Computed values

crystal, symmetry, case, method, remark, result, observed
AuCu6Si, P-6m2, -, r2SCAN+rVV10, doubtful, density of states within about 0.2 eV of the Fermi energy 0.315 states/eV per atom, -
V3Mo3Ge2, R32, -, HSEsol, -, density of states within about 0.2 eV of the Fermi energy 0.292 states/eV per atom, -
Li2AuSi, F-43m, -, LDA, -, density of states within about 0.2 eV of the Fermi energy 0.255 states/eV per atom; mean Fermi speed 9.685 10⁵ m/s, -
orthorhombic chromium monoboride, -, -, r2SCAN, -, density of states within about 0.2 eV of the Fermi energy 0.613 states/eV per atom; mean Fermi speed 3.569 10⁵ m/s; isotropic shear modulus μ (Hill approximation) 238.4 GPa; polycrystalline Young's modulus (Hill) 574.9 GPa; Poisson's ratio (Voigt–Reuss–Hill average) 0.206; polycrystalline longitudinal sound velocity 10.07 km/s, -
MnFeB2, Imm2, -, OFR2, -, density of states within about 0.2 eV of the Fermi energy 0.654 states/eV per atom; mean Fermi speed 2.526 10⁵ m/s, -
WPt2Ni2, C2/m, -, PBEsol, -, density of states within about 0.2 eV of the Fermi energy 0.775 states/eV per atom; isotropic shear modulus μ (Hill approximation) 114.1 GPa; polycrystalline Young's modulus (Hill) 302.2 GPa; Poisson's ratio (Voigt–Reuss–Hill average) 0.324; polycrystalline longitudinal sound velocity 5.024 km/s; vt (polycrystal) 2.565 km/s, -
Ti4SbN2S, P-6m2, -, BEEF-vdW, -, density of states within about 0.2 eV of the Fermi energy 0.544 states/eV per atom, -
HfPd2Zn, P63/mmc, -, HSE06, -, density of states within about 0.2 eV of the Fermi energy 0.446 states/eV per atom, -
MgScGe2, P4/mmm, -, PBEsol, -, density of states within about 0.2 eV of the Fermi energy 0.467 states/eV per atom; isotropic shear modulus μ (Hill approximation) 28.90 GPa; polycrystalline Young's modulus (Hill) 77.00 GPa; stiffness matrix element C11 96.71 GPa; stiffness matrix element C12 67.94 GPa; stiffness matrix element C13 53.58 GPa, -
PdTe2 (palladium ditelluride), Pnnm, -, PBEsol, -, density of states within about 0.2 eV of the Fermi energy 0.530 states/eV per atom; directionally averaged bare plasma frequency 4.278 eV; direction-averaged ρλ 16.46 10⁻¹⁶ Ω m², "PdTe2 (P-3m1): plasma energy 4.5 eV (in the basal plane, 10 K, infrared reflectivity)"
PdGaSn, F-43m, -, HSE03, -, density of states within about 0.2 eV of the Fermi energy 0.307 states/eV per atom; mean Fermi speed 11.71 10⁵ m/s; isotropic shear modulus μ (Hill approximation) 24.02 GPa; polycrystalline Young's modulus (Hill) 66.15 GPa; stiffness matrix element C11 116.6 GPa; stiffness matrix element C12 76.38 GPa, -
MgCuGa, I4mm, -, WC, -, density of states within about 0.2 eV of the Fermi energy 0.301 states/eV per atom; mean Fermi speed 10.32 10⁵ m/s, -
TaTi2Ru3, P4/mmm, -, WC, -, density of states within about 0.2 eV of the Fermi energy 0.662 states/eV per atom, -
CaTiPd2, P4/mmm, same cell size and shape as CaTiNi2, PBEsol+SOC, -, density of states within about 0.2 eV of the Fermi energy 0.910 states/eV per atom, -
YNiAg, Cmcm, -, r2SCAN, -, density of states within about 0.2 eV of the Fermi energy 0.556 states/eV per atom; directionally averaged bare plasma frequency 3.767 eV; direction-averaged ρλ 15.82 10⁻¹⁶ Ω m², -
BaMg, P4/mmm, -, BLYP, -, density of states within about 0.2 eV of the Fermi energy 0.786 states/eV per atom; mean Fermi speed 5.553 10⁵ m/s; directionally averaged bare plasma frequency 3.960 eV; direction-averaged ρλ 18.78 10⁻¹⁶ Ω m², -
Sn2Si3C4Ge, R3m, -, r2SCAN+SOC, -, density of states within about 0.2 eV of the Fermi energy 0.096 states/eV per atom, -
SrLiIn4Pd2, Immm, -, r2SCAN+SOC, -, density of states within about 0.2 eV of the Fermi energy 0.407 states/eV per atom, -
Pt3Al, Pm-3m, -3.6% biaxial strain in the (001) plane, r2SCAN, -, density of states within about 0.2 eV of the Fermi energy 0.628 states/eV per atom; mean Fermi speed 4.061 10⁵ m/s; energy difference ΔE with respect to the unstrained lattice 49.47 meV per atom; half-trace of the in-plane stress tensor (compression negative) -15.89 GPa, -
Pd4Sn, Cmmm, -, LDA, -, density of states within about 0.2 eV of the Fermi energy 0.524 states/eV per atom, -
SiPb, Ibam, same cell size and shape as SiSn, r2SCAN, doubtful, density of states within about 0.2 eV of the Fermi energy 0.505 states/eV per atom, -
Cu4MnSe4, I-42m, -, PBEsol+SOC, -, density of states within about 0.2 eV of the Fermi energy 0.398 states/eV per atom; largest single-site spin moment (m_max) 3.379 Bohr magnetons; maximum on-site orbital magnetic moment (absolute value) 0.019 Bohr magnetons, -
La2PtSi3, Imm2, -, HISS, -, density of states within about 0.2 eV of the Fermi energy 0.330 states/eV per atom, -
PdAuZn, Cm, -, r2SCAN, -, density of states within about 0.2 eV of the Fermi energy 0.213 states/eV per atom, -